Computed values

LaTaN2O (Fmmm), -1.5% uniaxial strain along [100] by MGGAC -> theoretical band gap 1.19 eV [expt.: unstrained LaTaN2O (alloy, C2/m): band gap 1.9 eV (optical measurement)]
Ga3BP2Sb2 (Cm), +4.5% shear strain between [100] and [010] by SG4 -> theoretical band gap 0.00 eV
FeCoPtAu5 (Pmm2) by HSEsol -> theoretical band gap 0.00 eV
PbY2 (P4/nmm), on the lattice of Y2Sb by HSE -> theoretical band gap 0.00 eV
BeMgS6Zn4 (Cm), +2% uniaxial strain along [100], other dimensions held by HSE -> theoretical band gap 3.74 eV
Co3Fe2Pd2 (C2/m) by HSE12s -> theoretical band gap 0.00 eV
SnGeSeTe (R3m), +1% uniaxial strain along [0001] by rVV10 -> theoretical band gap 0.28 eV
InPd2Pr (Fm-3m) by PBEsol+SOC -> theoretical band gap 0.00 eV